DFT (r2SCAN) predicts that Sr₂Cu₂SnSe₅ (C2/m) has a Sn-site bond length averaged over the 6 nearest neighbours of 2.787 Å. DFT-LDA gives BaMgCu₂P₂ (P3̄m1) (-3% (101̄0) biaxial strain) a mean density of states in a window of roughly ±0.2 eV centred on E_F of 0.103 states/eV per atom. DFT (r2SCAN) gives NbW2Re4 (I4mm) a formation energy of 0.05 eV atom⁻¹. hybrid DFT (HSE06) gives GeSi8C (R3m) (on the lattice of SnSi8C) a theoretical energy band gap of 0.00 eV. DFT (r2SCAN) predicts that Ga₂AlPSe₃ (Cm) has a CBM effective mass of 0.16 m_e. When unstrained Sb2Se2Te (R3m) is measured, the volume is 28.79 Å³/atom (diffraction). PET-OMAD-S+D3(BJ) (machine-learned potential) predicts that Sb₂Se₂Te (R3̄m) (ε_[0001] = +2%, uniaxial) has a mean atomic volume of 26.4 Å3/atom. hybrid DFT (HSE06) gives RuAgF₆ (R3̄) (ε_[0001] = -2.4%, uniaxial) a largest on-site spin moment of 2.269 μ_B and a uniaxial stress (+ tensile, − compressive) of -0.155 GPa. DFT (r2SCAN) gives PdCu (Pmmn) (same cell size and shape as PdAg) an avg. NN distance r_NN of 2.719 Å and a Cu-site bond length averaged over the 12 nearest neighbours of 2.813 Å.